Formula, Symmetry, Case, Functional, Result, measured
Cd10SSe5Te4, P1, -, r2SCAN, calculated widest gap near the Fermi level 0.557 eV; calculated gap between filled and empty levels 0.557 eV, -
magnesium orthogermanate, "Pbam, orthorhombic", -, rigid-ion Morse (force field), shear modulus (Hill average) 94.17 GPa; Young's modulus (Hill average) 239.8 GPa; Poisson's ratio (Hill average) 0.273; longitudinal speed of sound in a polycrystal 8.252 km/s; transverse speed of sound in a polycrystal 4.609 km/s; elastic Debye temperature 711.1 K, "Mg2GeO4 (Pnma): transverse speed of sound = 4.22 km/s (polycrystal, 98.3% dense, 293 K, ultrasonic); Mg2GeO4 (olivine structure, Pnma): longitudinal speed of sound = 7.31 km/s (polycrystal, bulk density 4.038 g/cm3); Mg2GeO4 (spinel, Fd-3m): shear modulus = 110 GPa (single crystal, 298 K)"
SrGaAlSe4, "P4/nbm, tetragonal", "(100) face, 3.8 Å thick film", r2SCAN+D3(BJ)-ATM, surface energy 0.36 J/m2, -
pyrite-type stannic oxide, -, -, SOGGA11-X, calculated widest gap near the Fermi level 4.672 eV; calculated gap between filled and empty levels 4.672 eV, "SnO2 (P42/mnm): band gap = 3.6 eV (300 K, optical)"